Computed values

W6ZnSi (space group Pm-3) was studied in GGA-PBEsol, where its Hill-averaged Poisson ratio equals 0.277, its aggregate compressional wave velocity VP equals 5.377 km s⁻¹, its polycrystalline shear wave velocity equals 2.988 km s⁻¹ and its elastic Debye temperature θD equals 403.3 K.

Within WC, CsHHfF₆ (space group P1) (using the TlHHfF₆ cell parameters) is found to have a calculated VBM–CBM gap of 7.4 eV.

Sc₂GeSe (space group C2/m) was studied in HSEsol, where its calculated VBM–CBM gap equals 0.0 eV.

ordered Cs₀.₅Rb₀.₅CaBi (space group P4mm) was studied in MS0, where its calculated VBM–CBM gap equals 1.2 eV.

Within LDA, SnWPt₂S₄Se₄ (space group C2/m) is found to have a density of states within about 0.4 eV of the Fermi energy of 0.320 states/eV per atom.

Within LDA, BeZn₃S₄ (space group P4̄3m) is found to have a me* of 0.25 mₑ.

Within SevenNet-l3i5 (machine-learned potential), CaMn₂P₂ (space group P3̄m1) (uniaxially strained by +0.75% along [0001]) is found to have an energy relative to the unstrained structure of 0.274 meV atom⁻¹ and an axial stress under uniaxial loading (tensile positive) of 0.681 GPa.

Ga2Al2As3Bi (space group R3m) was studied in r²SCAN, where its minimum optical phonon frequency ω_min at the Γ point (imaginary modes negative) equals 37.30 cm-1, its lattice thermal conductivity (κxx + κyy + κzz)/3 at room temperature equals 16.80 W m-1 K-1, its lattice thermal conductivity perpendicular to the c axis at room temperature equals 21.74 W m-1 K-1 and its directionally averaged lattice thermal conductivity at room temperature without isotope scattering equals 16.96 W m-1 K-1.

Ni₃Zn (space group Pm3̄m) (using the Ni₃Al cell parameters) was studied in OFR2, where its magnetic moment equals 0.3 μ_B/atom.

Within N12, Na₂ZnSiSe₄ (space group I4̄2m) is found to have an εs of 12.

Within rMS-RPBEl, V2Cu2C (space group R-3m) (on the lattice of V2Pd2C) is found to have a density of states within about 0.2 eV of the Fermi energy of 0.797 states/eV per atom.

Experimentally, CdAs2 (I4122) has a formation enthalpy of -23.4 kJ/mol (by electromotive force measurements). Within PET-OMAD-S (machine-learned potential), cadmium diarsenide (space group I4₁22) is found to have a formation enthalpy of 0.0 eV per atom.

Within HSE, MoPt₂Cu (space group P4/mmm) is found to have a minimum optical phonon frequency ω_min at the Γ point (imaginary modes negative) of 98.89 cm-1.

Sr2ThLi2S5 (space group C2/m) was studied in MACE-MPA-0 (machine-learned potential), where its minimum optical phonon frequency ω_min at the Γ point (imaginary modes negative) equals 60.67 cm-1.

Y₃PdZn₂ (space group P4/mmm) was studied in mBEEF, where its mean atomic volume equals 22 Å³/atom.

Within GGA-PBEsol, In3Ga4P4As3 (space group R3m) is found to have a formation enthalpy of -0.3 eV per atom.

In₂HfZn₃ (space group P4/mmm) was studied in HSE (remark: without LO-TO splitting), where its highest-frequency Γ mode without LO–TO splitting equals 138 cm-1.

In₂B₂N₃As (space group Pmm2) was studied in PET-OMat-S (machine-learned potential) (remark: without LO-TO splitting), where its highest-frequency Γ mode without LO–TO splitting equals 865 cm-1.

TiAgF₆ (space group P1̄) ((001) biaxial strain, ε∥ = +1.5%, ε⊥ = 0) was studied in LDA, where its maximum spin magnetic moment on a single atom equals 0.568 Bohr magnetons.

Al₃P₂As (space group P3m1) was studied in PET-OMAD-S (machine-learned potential), where its c44 equals 34.99 GPa, its Hill-averaged Poisson ratio equals 0.280, its empirical Vickers hardness estimate equals 6.054 GPa, its aggregate compressional wave velocity VP equals 6.803 km s⁻¹, its polycrystalline shear wave velocity equals 3.759 km s⁻¹ and its elastic Debye temperature θD equals 450.2 K.

Within r2SCAN+rVV10, GaSc₃Se₃Te₃ (space group Pm) is found to have a formation enthalpy of -1.4 eV per atom.

CaSnTi2O6 (space group Amm2) was studied in r²SCAN, where its polycrystalline shear wave velocity equals 3.409 km s⁻¹ and its elastic Debye temperature θD equals 482.1 K.

In experiments on TiNi2In (Fm-3m), the formation enthalpy is -114 kJ/mol (by high-temperature direct reaction calorimetry). TiNi₂In (space group Fm3̄m) was studied in HSE (remark: doubtful: it includes the strain energy of another functional's geometry), where its formation enthalpy equals -0.4 eV per atom.

Within HSE, Y₂InS (space group R3̄m) (using the Sc₂InS cell parameters) is found to have a calculated VBM–CBM gap of 0.0 eV.